DFT results

We ran r²SCAN on Sc2ZrO (P63/mmc) and found that its cell volume per atom is 17.5 Å³/atom.
When the hafnium zirconium nitride HfZr$_{2}$N (No. 36) is calculated with SevenNet-0 (machine-learned potential), the cell volume per atom is 18.3 Å³/atom.
When Mg$_{3}$ZnSe$_{2}$S$_{2}$ (No. 35) (1 + 1 superlattice) is calculated with PBEsol+D3, the cell volume per atom is 22.8 Å³/atom.
When Zr$_{8}$TeSe$_{2}$S (No. 10) (2 + 2 superlattice) is calculated with GGA-PBEsol, the cell volume per atom is 21.4 Å³/atom.
When MgZnC$_{2}$N$_{4}$ (No. 166) (2 + 2 superlattice) is calculated with r²SCAN, the cell volume per atom is 10.7 Å³/atom.
As measured, AuSn4 (Aea2) has a volume of 24.84 Å³/atom (diffraction). When η-AuSn$_{4}$ (No. 68) is calculated with PET-MAD-S 1.6 (machine-learned potential), the cell volume per atom is 25.6 Å³/atom.
When the cesium potassium niobium nitride CsKNb$_{2}$N$_{4}$ (No. 216) is calculated with SevenNet-0 (machine-learned potential), the cell volume per atom is 22.6 Å³/atom.
When Hf$_{4}$Co$_{2}$NiPt intermetallic (No. 6) (1 + 1 superlattice) is calculated with MACE-MPA-0 (machine-learned potential), the cell volume per atom is 16.8 Å³/atom.
In experiments on In2O3 (R-3c), the volume is 12.61 Å³/atom (diffraction). When the indium oxide In$_{2}$O$_{3}$ (No. 164) is calculated with GGA-PBEsol, the cell volume per atom is 12.4 Å³/atom.
When SnS2 (I-42d) is calculated with TPSSh, the cell volume per atom is 30.5 Å³/atom.
When the cadmium mercury telluride CdHgTe$_{2}$ (No. 156) (1 + 1 superlattice) is calculated with PET-OMat-S+D3(BJ) (machine-learned potential), the cell volume per atom is 34.9 Å³/atom.
We ran r²SCAN on Ti2GaO (P63/mmc) and found that its cell volume per atom is 12.7 Å³/atom.
We ran r²SCAN on the silver scandium indium sulfide Ag$_{2}$ScInS$_{4}$ (No. 17) (2 + 2 superlattice) and found that its cell volume per atom is 24.4 Å³/atom.
We ran r²SCAN on AgSbSe (Pnma) and found that its cell volume per atom is 29.5 Å³/atom.
When HfMn2P2 (I4/mmm) is calculated with r²SCAN, the cell volume per atom is 12.8 Å³/atom.
We ran HISS on HfLi$_{2}$AgAuHg (No. 6) (1 + 1 superlattice) and found that its cell volume per atom is 18.0 Å³/atom.
We ran r²SCAN on MgIrRuCoC (Pmmm) (3 + 3 superlattice) and found that its cell volume per atom is 12.3 Å³/atom.
When CrFeIr$_{2}$ intermetallic (No. 25) is calculated with GGA-PBEsol, the cell volume per atom is 12.3 Å³/atom.
Experimentally, LaVO4 (P21/c) has a volume of 13.91 Å³/atom (diffraction). When tetragonal LaVO$_{4}$ is calculated with PET-MAD-S 1.6 (machine-learned potential), the cell volume per atom is 15.2 Å³/atom.
We ran GGA-PBEsol on quaternary Heusler MnFeCoGa (F-43m) (1 + 1 superlattice) and found that its cell volume per atom is 11.3 Å³/atom.
Experiment gives PdSn4 (Ccce) a volume of 23.55 Å³/atom (diffraction). When PdSn4 (Ccce) is calculated with GGA-PBEsol, the cell volume per atom is 23.6 Å³/atom.
In the lab, KAlO2 (Pbca) shows a volume of 14.35 Å³/atom (diffraction). We ran r²SCAN on the potassium aluminum oxide KAlO$_{2}$ (No. 194) and found that its cell volume per atom is 11.1 Å³/atom.
In the lab, VAu2 (Cmcm) shows a volume of 15.93 Å³/atom (diffraction). We ran PET-OMAD-S (machine-learned potential) on VAu2 (C2/m) and found that its cell volume per atom is 15.5 Å³/atom.
We ran MACE-MPA-0 (machine-learned potential) on SrCoPdGa (P21/m) (2 + 2 superlattice) and found that its cell volume per atom is 21.7 Å³/atom.